Computed values

W6PtGa (space group Pm-3) / OFR2 / formation energy: 0.01 eV atom⁻¹
Hf3SnO8 (space group P-43m) / HSE12s+SOC / computed band gap: 6.35 eV
ZrGeO4 (space group I41/a) / DFT-r2SCAN (remark: doubtful) / unit-cell edge length c: 10.59 Å; vs expt.: a = 4.866, c = 10.55 Å (diffraction)
BaSrMgWO6 (space group F-43m), under 2.5 GPa pressure / DFT-HSE06 / average volume per atom: 12.6 Å3/atom